First-principles data

Q: What does DFT (r2SCAN) give for the (100) surface plane of CoPtCu intermetallic in I4mm (5.3 Å thick)?
A: The density of states within about 0.2 eV of the Fermi energy is 0.635 states/eV per atom, the spin polarisation in the vicinity of the Fermi level is -49.70 % and the maximum local spin moment is 2.184 μB.

Task: estimate the SG4 result for the (100) surface of RhPt2B in Pmmn (4.2 Å film).
Answer: density of states within about 0.2 eV of the Fermi energy 1.286 states/eV per atom

Q: What does DFT-PBEsol give for the (100) surface plane of tin germanide (SnGe3) in P2/m (20.5 Å film with H-terminated surfaces)?
A: The density of states within about 0.2 eV of the Fermi energy is 0.031 states/eV per atom.

Task: estimate the DFT (r2SCAN) result for the (010) surface plane of zirconium ruthenium palladium silicide (Zr2Ru3PdSi3) in Amm2 (10.9 Å thick).
Answer: density of states within about 0.2 eV of the Fermi energy 0.576 states/eV per atom

Q: What does r²SCAN+SOC give for a (11-20)-oriented La3As2S surface in P-3m1 (12.8 Å thick) (remark: doubtful)?
A: The density of states within about 0.2 eV of the Fermi energy is 0.427 states/eV per atom.

Q: What does hybrid DFT (HSE06) give for the (101) surface plane of V4CrIr5 intermetallic in P4/mmm (10.7 Å thick)?
A: The density of states within about 0.2 eV of the Fermi energy is 0.580 states/eV per atom.

Q: What does DFT (r2SCAN) give for the (010) surface plane of ytterbium platinum germanide (YbPtGe) in Pnma (6.5 Å thick) (remark: doubtful)?
A: The density of states within about 0.2 eV of the Fermi energy is 2.076 states/eV per atom.

Q: What does DFT (r2SCAN) give for a free-standing 2D crystal of titanium vanadium tin sulfide (TiVSn2S8) in P2/m (2L)?
A: The density of states within about 0.2 eV of the Fermi energy is 0.163 states/eV per atom, the spin polarisation in the vicinity of the Fermi level is 82.55 % and the maximum local spin moment is 1.023 μB.

Task: estimate the DFT (r2SCAN) result for Hf4InC2Sb in P-6m2.
Answer: density of states within about 0.2 eV of the Fermi energy 0.329 states/eV per atom

Q: What does hybrid DFT (HSE06) give for a (11-20)-oriented Ge4C surface in R-3m (5.6 Å thick)?
A: The density of states within about 0.2 eV of the Fermi energy is 0.251 states/eV per atom.

Q: What does DFT (r2SCAN) give for a (110)-oriented slab of MgHfZrAg intermetallic (~9 Å thick, outermost Ag replaced by Zn)?
A: The density of states within about 0.2 eV of the Fermi energy is 0.742 states/eV per atom.

Q: What does DFT-PBEsol give for a (100)-oriented slab of MgAgCu2 intermetallic (thickness ≈ 10 Å, indexed as {110} in the underlying tetragonal cell)?
A: The density of states within about 0.2 eV of the Fermi energy is 0.427 states/eV per atom.

Task: estimate the vdW-DF-C09 result for the (110) surface of CaYAuAg in F-43m (10.1 Å film).
Answer: density of states within about 0.2 eV of the Fermi energy 0.717 states/eV per atom

Q: What does DFT (LDA) give for the (110) surface of Ag3Cu2 in P4mm (6.1 Å film) (remark: doubtful)?
A: The density of states within about 0.2 eV of the Fermi energy is 0.266 states/eV per atom.

Q: What does r²SCAN+D3(BJ) give for the (100) surface plane of Y2ScIn2 intermetallic in P4/mbm (3.9 Å thick)?
A: The density of states within about 0.2 eV of the Fermi energy is 1.814 states/eV per atom.

Task: estimate the HSE12s result for CrCuAl intermetallic in P4/nmm.
Answer: density of states within about 0.2 eV of the Fermi energy 0.285 states/eV per atom

Q: What does vdW-DF-C09 give for the (110) surface plane of Sc5Pt4Ga intermetallic in P4/mmm (4.6 Å thick)?
A: The density of states within about 0.2 eV of the Fermi energy is 0.804 states/eV per atom.

Q: What does MVS give for Co in Fm-3m?
A: The density of states within about 0.2 eV of the Fermi energy is 0.998 states/eV per atom, the mean Fermi speed is 4.188 10⁵ m/s, the spin polarisation in the vicinity of the Fermi level is -76.00 % and the maximum local spin moment is 1.832 μB.
Experiment gives Co (cubic close-packed (fcc), nanocrystalline, Fm-3m) an ordered moment of 1.8 μB (film, 21.6 nm, for Co, 300 K, SQUID magnetometry).

Q: What does DFT (LDA) give for samarium titanium germanide (SmTiGe) in I4/mmm?
A: The density of states within about 0.2 eV of the Fermi energy is 4.477 states/eV per atom, the spin polarisation in the vicinity of the Fermi level is 78.54 % and the maximum local spin moment is 5.625 μB.

Q: What does HISS give for the (100) surface of Fr2WOCl5 in I4mm (7.1 Å film)?
A: The density of states within about 0.2 eV of the Fermi energy is 0.552 states/eV per atom.

Task: estimate the DFT-PBEsol result for a (110)-oriented slab of lithium cadmium antimonide (Li2CdSb) (~7 Å thick, outermost Cd replaced by Zn).
Answer: density of states within about 0.2 eV of the Fermi energy 0.281 states/eV per atom

Q: What does optB88-vdW give for the (0001) surface plane of Mg8ScPt6 intermetallic in R-3 (10.8 Å thick)?
A: The density of states within about 0.2 eV of the Fermi energy is 0.455 states/eV per atom.

Task: estimate the BEEF-vdW result for the (110) surface plane of Sc5RuPd4 intermetallic in P4/mmm (4.6 Å thick).
Answer: density of states within about 0.2 eV of the Fermi energy 0.735 states/eV per atom

Q: What does vdW-DF-cx give for a (110) film of MgZrNi2 (about 9 Å thick, with In for the outermost Mg)?
A: The density of states within about 0.2 eV of the Fermi energy is 0.682 states/eV per atom.